Computed values

We ran PBEsol on the wurtzite GaSb (101̄0) surface (P6₃mc) (3.7 Å slab) and found that its calculated smallest direct gap is 1.542 eV. Experiment gives GaSb (P63mc) a band gap of 0.84 eV (nanostructure, monochromated valence EELS onset). When the W₂MoSi₆ (001) surface (C222) (19.8 Å slab) is calculated with r2SCAN, the mean distance to the nearest neighbour is 2.516 Å, the distance between the film's outermost nuclei is 17.68 Å and the shortest distance between two atoms is 2.432 Å. We ran PBE+D3(BJ) on a freestanding sheet of Sb₂Se₂Te (R3̄m) (3-layer-thick film) and found that its electron affinity is 4.7 eV. We ran r2SCAN on NaAlO2 (P41212) and found that its hole mass (harmonic mean over directions) is 2.456 m_e. We ran r2SCAN on a neutral Vac_C center in HfZrC₂ (R3̄m) (supercell of 28 atoms) and found that its density of states within about 0.4 eV of the Fermi level is 0.164 states/eV per atom. When the (111) surface of vacancy-ordered double perovskite Cs2SnCl6 (Fm-3m) (18.6 Å film) is calculated with PBE, the electron affinity is 4.1 eV. When the In₂GaN₃ (100) surface (I4̄m2) (6.9 Å slab) is calculated with HSEsol, the electron affinity is 4.7 eV. When Ga₃P₂As (P3m1) is calculated with PBEsol, the volume is 21 Å³/atom.